DFT results

DFT-PBEsol gives GeBiSbTe4 (#160) (ε_biax = -2% in the (0001) plane) an average volume per atom of 29.3 A^3/atom.
DFT-PBE gives ZnSiN2 (#156) (ε_biax = +1.5% in the (0001) plane) an average volume per atom of 11.0 A^3/atom.
DFT (LDA) predicts that InGa2N3 (P3m1) has an average volume per atom of 12.5 A^3/atom.
DFT-PBE predicts that ordered Nb0.5Ta0.5Si (#25) has an average volume per atom of 16.1 A^3/atom.
DFT-PBEsol predicts that TiTa2C2Si (P-3m1) has an average volume per atom of 12.5 A^3/atom.
MACE-MPA-0 (machine-learned potential) gives ordered Hf0.5Ti0.5N (#156) (-0.5% uniaxial strain parallel to [1-100]) an average volume per atom of 10.6 A^3/atom.
PET-MAD-S 1.6 (machine-learned potential) predicts that In2GaP2As (P3m1) has an average volume per atom of 24.7 A^3/atom.
SevenNet-l3i5 (machine-learned potential) predicts that zinc telluride (ZnTe) (#186) has an average volume per atom of 29.6 A^3/atom. Measurements on ZnTe (F-43m) find a volume of 28.22 Å³/atom (diffraction).
PET-MAD-S 1.6+D3(BJ) (machine-learned potential) gives ordered Ge0.5Si0.5C (#160) (pressure: 1 GPa) an average volume per atom of 15.3 A^3/atom.
DFT-PBEsol predicts that lutetium yttrium oxide (LuYO3) (#156) has an average volume per atom of 12.7 A^3/atom.
Stillinger-Weber (force field) gives ordered Cd0.2Hg0.8S (#119) an average volume per atom of 25.1 A^3/atom.
MACE-MPA-0+D3(BJ) (machine-learned potential) gives TiSnS2Se2 (P3m1) (-1% biaxial strain in the (0001) plane) an average volume per atom of 21.9 A^3/atom.